CO₂ [Pbcn]; DFT (LDA); shear modulus (Hill average) 4.53 GPa; Young's modulus (Hill average) 12.28 GPa; Poisson's ratio (Hill average) 0.356; vs expt.: CO2 (Pa-3): Poisson's ratio = 0.26 (80 K); CO2 (solid, Pa-3): Young's modulus = 13.12 GPa (80 K)
LaNi2C4 [I41/amd]; rMS-RPBEl (remark: doubtful: it includes the strain energy of another functional's geometry); energy of formation 0.6 eV/atom
Sm₄SbSe₃ [I4/mmm], biaxial ε∥ = -2%, (001) plane; DFT-PBEsol; density of states within about 0.2 eV of the Fermi level 4.715 states/eV per atom; spin polarisation near the Fermi level 98.56 %; largest spin moment on one atom 5.582 μB; energy relative to the unstrained cell 10.37 meV/atom; mean in-plane stress, positive in tension -3.272 GPa
SrClI [C2/m], at the lattice parameters of CaClI; r2SCAN+rVV10; mean electron mass 0.61 m_e
VCu₂NaS₄ [P4̄2m]; DFT (LDA); theoretical band gap 0.9 eV
AlNiCeSi₃ [Cmcm]; DFT-HSE06 (remark: doubtful: it relaxed to a cell whose proportions differ from the given one's by over 8%); energy of formation -0.5 eV/atom
V₃Se₂Te₄ [P3m1], spin polarisation off; r2SCAN+D3(BJ); density of states within about 0.2 eV of the Fermi level 1.142 states/eV per atom; energy relative to the ferromagnetic start 194.2 meV per V atom
In₃MgCo [Pm3̄m]; DFT-r2SCAN; energy of formation 0.1 eV/atom
ordered Hf₀.₅Zr₀.₅V₃Ge₂ [Amm2], biaxial ε∥ = +2.4%, (001) plane; MACE-MPA-0 (machine-learned potential); energy relative to the unstrained cell 10.11 meV/atom; mean in-plane stress, positive in tension 3.954 GPa
tetragonal copper nitroprusside (CuFeC₅N₆O), biaxial ε∥ = +0.8%, (110) plane; DFT-r2SCAN; lattice constant a 7.106 Å; lattice constant c 10.98 Å; density 1.675 g/cm³; mean distance to the nearest neighbour 1.249 Å; shortest distance from Fe to its first shell of neighbours 1.650 Å; longest distance from Fe to its first shell of neighbours 1.650 Å
ZrSb [P213]; DFT-HSE06; energy of formation -0.9 eV/atom
Fe7Sn [I4/mmm]; DFT-PBEsol; net moment 2.0 μB/atom
TaTiHf₄ [Amm2]; DFT-PBEsol; volume 20 Å³/atom
NbTiCSi [R3m]; revTPSS (remark: doubtful: it includes the strain energy of another functional's geometry); energy of formation -0.7 eV/atom
InAl3P4 [Amm2], -2% biaxial strain in the (100) plane; DFT-HSE06; theoretical smallest direct gap 2.123 eV
ramsdellite TiO₂ [Pnma], under biaxial strain of +2% in the (100) plane, other dimensions fixed; DFT-r2SCAN; energy relative to the unstrained cell 7.717 meV/atom; mean in-plane stress, positive in tension 5.189 GPa
Al₅Cu₄Ni [P3m1]; DFT-r2SCAN; volume 13 Å³/atom
1T-NbSe₂; vdW-DF3-opt2; elastic constant C13 16.85 GPa; elastic constant C33 51.07 GPa; elastic constant C44 19.36 GPa; Poisson's ratio (Hill average) 0.213
Sn₂Cu₃Pd₄ [C2/m]; DFT-r2SCAN (remark: doubtful: it includes the strain energy of another functional's geometry); energy of formation -0.3 eV/atom
SnTi₂ [P6₃/mmc], biaxial ε∥ = +2.4%, (101̄0) plane; DFT-HSE06; energy relative to the unstrained cell 15.58 meV/atom; mean in-plane stress, positive in tension 5.434 GPa
TlICl₆ [R3̄m]; mBEEF; volume 34 Å³/atom
AlFe₃Mg₂ [R3̄m]; PBEsol+SOC; density of states within about 0.2 eV of the Fermi level 0.977 states/eV per atom; largest spin moment on one atom 1.980 μB; largest orbital moment on one atom, in size 0.048 μB
Mn3Ir13 [Amm2]; DFT-PBEsol (remark: not the ground state); theoretical band gap 0.0 eV
BiInKCs [R3m]; DFT-r2SCAN; hole mass (harmonic mean over directions) 0.643 m_e
Cu₃K₂RbSb₂ [R3̄m]; DFT-PBEsol; energy of formation -0.2 eV/atom
Au₃NO₃Se [R3c]; PBEsol+D3(BJ); theoretical band gap 0.3 eV
C₃H₈ClNO₄ [P2₁/c], P = 3 GPa; PBEsol+D3(BJ); mean electron mass 1.28 m_e
Au3Ag6In2 [C2/m]; DFT-PBEsol; energy of formation -0.1 eV/atom
RhCoFe₄ [F4̄3m]; MS-B86bl; net moment 2.0 μB/atom
P [Pa-3]; r2SCAN+D3(BJ); lattice constant a 6.542 Å; density 1.470 g/cm³; mean distance to the nearest neighbour 1.891 Å; shortest distance from P to another atom 1.891 Å; vs expt.: P (white, I-43m): density = 1.823 g/cm³ (298 K)
W₃NbSe₇Te [P3m1]; optB88-vdW; density of states within about 0.4 eV of the Fermi level 0.265 states/eV per atom
In₂MgSeSTe₂ [P1], P1 site ordering, fraction of unlike pairs = 67%; DFT-HSE06; lattice constant a 6.062 Å; lattice constant b 6.212 Å; lattice constant c 7.289 Å; density 4.617 g/cm³; mean distance to the nearest neighbour 2.588 Å